1. cubic perovskite sodium tantalate, (001) plane strained biaxially by +3%, remaining dimensions unchanged: SevenNet-0 (machine-learned potential) lowest q = 0 optical phonon frequency ν_opt (minus sign if imaginary) -208.2 cm⁻¹
2. cesium silver antimony bromide (Cs2AgSbBr6) (space group No. 225), keeping the Cs2AgSbCl6 lattice: PBEsol lowest q = 0 optical phonon frequency ν_opt (minus sign if imaginary) -25.81 cm⁻¹, relative permittivity εr (electronic contribution, averaged over directions) 7.140, static refractive index n(0) averaged over directions 2.672, birefringence (ne − no) 0.000
3. WNbMo2 (space group No. 10): PBEsol lowest q = 0 optical phonon frequency ν_opt (minus sign if imaginary) 160.3 cm⁻¹
4. SbAsP2 (space group No. 1), [010]–[100] shear strain: +4.5%: PBE+D3(BJ) lowest q = 0 optical phonon frequency ν_opt (minus sign if imaginary) 87.56 cm⁻¹
5. wurtzite indium arsenide (space group No. 186): SevenNet-0 (machine-learned potential) lowest q = 0 optical phonon frequency ν_opt (minus sign if imaginary) 43.97 cm⁻¹
6. HfZrTi2Si8 (space group No. 8): PET-OMAD-S (machine-learned potential) lowest q = 0 optical phonon frequency ν_opt (minus sign if imaginary) 125.0 cm⁻¹
7. ordered NaCl0.8Br0.2 (space group No. 166): PBEsol lowest q = 0 optical phonon frequency ν_opt (minus sign if imaginary) 46.93 cm⁻¹, relative permittivity εr (electronic contribution, averaged over directions) 2.651, static refractive index n(0) averaged over directions 1.628, birefringence (ne − no) -0.004
8. ScPdZnAl (space group No. 216): PW91 lowest q = 0 optical phonon frequency ν_opt (minus sign if imaginary) 110.7 cm⁻¹
9. HfNbCN (space group P4/mmm), +1% biaxial strain in the (001) plane: SevenNet-0 (machine-learned potential) lowest q = 0 optical phonon frequency ν_opt (minus sign if imaginary) 86.14 cm⁻¹
10. zirconium germanate (ZrGeO4) (space group No. 65), +2% uniaxial deformation along [100]: PBEsol lowest q = 0 optical phonon frequency ν_opt (minus sign if imaginary) 136.9 cm⁻¹
11. germanium monosulfide (GeS), nanosheet, biaxially strained in plane by +1%: MS2 lowest q = 0 optical phonon frequency ν_opt (minus sign if imaginary) 93.95 cm⁻¹
12. Ti2Mo2C3 (space group No. 160): PET-OMat-S (machine-learned potential) lowest q = 0 optical phonon frequency ν_opt (minus sign if imaginary) 71.70 cm⁻¹
13. CuAu-ordered In0.5Ga0.5Sb: vdW-DF2 lowest q = 0 optical phonon frequency ν_opt (minus sign if imaginary) 38.69 cm⁻¹
14. ordered Ta0.25Nb0.75N (space group No. 25), ε_biax = +1.5% in the (001) plane: PBEsol lowest q = 0 optical phonon frequency ν_opt (minus sign if imaginary) 172.4 cm⁻¹
15. La2CoCuSb4 (space group No. 115): MACE-MPA-0 (machine-learned potential) lowest q = 0 optical phonon frequency ν_opt (minus sign if imaginary) -41.76 cm⁻¹
16. ScGa2Al3N6 (space group No. 156): r2SCAN lowest q = 0 optical phonon frequency ν_opt (minus sign if imaginary) 75.28 cm⁻¹, relative permittivity εr (electronic contribution, averaged over directions) 5.017, static refractive index n(0) averaged over directions 2.240, birefringence (ne − no) 0.002
17. Ga3As2Sb (space group No. 119): AM05 lowest q = 0 optical phonon frequency ν_opt (minus sign if imaginary) 55.28 cm⁻¹
18. La2FeSiO6 (space group No. 2): SevenNet-l3i5 (machine-learned potential) (remark: not the ground state) lowest q = 0 optical phonon frequency ν_opt (minus sign if imaginary) 52.26 cm⁻¹
19. ZrPI, nanosheet, biaxially strained in plane by +1%: PBEsol lowest q = 0 optical phonon frequency ν_opt (minus sign if imaginary) 88.24 cm⁻¹
20. Ag3Zn (space group Pm-3m): PET-OMAD-S (machine-learned potential) lowest q = 0 optical phonon frequency ν_opt (minus sign if imaginary) 106.6 cm⁻¹
21. cristobalite-type AlPO4 (space group I-4): PBE lowest q = 0 optical phonon frequency ν_opt (minus sign if imaginary) 110.2 cm⁻¹, relative permittivity εr (electronic contribution, averaged over directions) 2.132, static refractive index n(0) averaged over directions 1.460, birefringence (ne − no) 0.003 [experimental value: AlPO4 (P3221): electronic permittivity 2.35 (along c, optical value quoted from Weber's handbook); AlPO4 (berlinite, P3121): refractive index 1.524 (at 589 nm)]
22. Ti3Sn (space group Pm-3m), +1.5% uniaxial strain along [001]: PBE lowest q = 0 optical phonon frequency ν_opt (minus sign if imaginary) 148.5 cm⁻¹
23. iron(II) selenide (FeSe), nanosheet, biaxially strained in plane by +0.8%: PBEsol (remark: doubtful) lowest q = 0 optical phonon frequency ν_opt (minus sign if imaginary) 149.1 cm⁻¹
24. indium monosulfide (InS) (space group No. 160), keeping the InSe lattice: r²SCAN+rVV10 lowest q = 0 optical phonon frequency ν_opt (minus sign if imaginary) 45.79 cm⁻¹
25. ordered Mg0.75Hg0.25O (space group No. 65), ε_biax = -1.5% in the (100) plane: PBE lowest q = 0 optical phonon frequency ν_opt (minus sign if imaginary) 87.33 cm⁻¹
26. PbSiO3 (space group Pm-3m): PBE lowest q = 0 optical phonon frequency ν_opt (minus sign if imaginary) 114.0 cm⁻¹, relative permittivity εr (electronic contribution, averaged over directions) 5.944, static refractive index n(0) averaged over directions 2.438, birefringence (ne − no) 0.000 [experimental value: PbSiO3 (alamosite, P2/c): size of the birefringence 0.021 (single crystal, at 589 nm); PbSiO3 (monoclinic): refractive index 1.961 (at 589 nm, single value)]
27. ordered Ga0.5In0.5N (space group No. 160): PET-OMat-S (machine-learned potential) lowest q = 0 optical phonon frequency ν_opt (minus sign if imaginary) 107.2 cm⁻¹
28. strontium disilicide (SrSi2) (space group No. 139): MACE-MPA-0 (machine-learned potential) lowest q = 0 optical phonon frequency ν_opt (minus sign if imaginary) 173.5 cm⁻¹
29. ordered Ga0.75Al0.25N (space group No. 156), ε_biax = +3% in the (0001) plane: r2SCAN lowest q = 0 optical phonon frequency ν_opt (minus sign if imaginary) 113.8 cm⁻¹
30. LiMg2Co3O8 (space group No. 160): SevenNet-0 (machine-learned potential) lowest q = 0 optical phonon frequency ν_opt (minus sign if imaginary) 131.5 cm⁻¹
31. ScPb2BiS6 (space group Fm-3m): PET-OMAD-S (machine-learned potential) lowest q = 0 optical phonon frequency ν_opt (minus sign if imaginary) -163.6 cm⁻¹
32. ZnHgSeTe (space group No. 25): PET-OMAD-S (machine-learned potential) lowest q = 0 optical phonon frequency ν_opt (minus sign if imaginary) 29.65 cm⁻¹